First-principles data

erniggliite (Tl$_{2}$SnAs$_{2}$S$_{6}$) by HSE06 -> theoretical E$_{gap}$ 1.67 eV; vs experimental value: optical gap 1.68 eV (at an unstated temperature, by diffuse reflectance)
PrTiGe (space group P4/nmm) by r²SCAN -> E$_{f}$ -0.74 eV atom⁻¹
Fe$_{6}$Ga(201) (space group C2/m) by r²SCAN -> surface energy γ 2.37 J/m²
hexagonal La2O3 (space group P-3m1) by r2SCAN+U -> volume 16.4 Å^3/atom; vs experimental value: La2O3 (Ia-3): volume 18.62 Å³/atom (diffraction)
Sr$_{3}$Ni$_{2}$H$_{9}$ (space group I4/mmm) by r²SCAN -> average E$_{des}$ (full H$_{2}$ desorption) 1.57 eV per molecule, maximum mass loss as H$_{2}$ 2.33 %
Mn$_{3}$FeAl$_{4}$(104) (space group P4/mmm) by r²SCAN -> work function Φ 4.61 eV
L12 trinickel silicide(221), non-spin-polarized by r²SCAN -> work function Φ 4.72 eV
Th$_{3}$AsN$_{3}$ (space group R3m) by derived from the RPA on the volume (on r2SCAN's orbitals) -> volumetric thorium density ρ_Th (RPA) 8.47 g/cm^3
Zr$_{5}$AgBi$_{3}$ (space group P6$_{3}$/mcm) by r²SCAN -> E$_{f}$ -0.43 eV atom⁻¹
Mn$_{2}$Fe$_{7}$(01$\bar{1}$2) (space group P$\bar{3}$m1) by r²SCAN -> surface energy γ 2.03 J/m²
Zn$_{3}$MnS$_{4}$ (space group I$\bar{4}$2m) by r²SCAN -> net spin moment 0.00 μB/atom
Co2Al3 (space group I4/mmm) by r²SCAN -> smallest principal plasma frequency 1.48 eV, free-carrier plasma frequency along the direction where it is highest 4.43 eV, ω$_{p}$,a 4.43 eV, b-axis plasma frequency 4.43 eV, intraband plasma frequency for c-axis polarisation 1.48 eV, root-mean-square band velocity at E$_{F}$ 5.06 10⁵ m/s
Ca$_{4}$MgO$_{5}$ (space group C2/m) by GW (G0W0 from r2SCAN) -> theoretical E$_{gap}$ 6.79 eV
Ti$_{3}$GaO (space group Cmcm) by r²SCAN -> B$_{0}$ 166 GPa
CaCoNiSi$_{2}$ (space group I$\bar{4}$m2) by isotropic Eliashberg theory in PBEsol -> isotropic Eliashberg T$_{c}$ 0.0 K
Y3InN (space group Pm-3m) by r²SCAN -> B$_{0}$ 92 GPa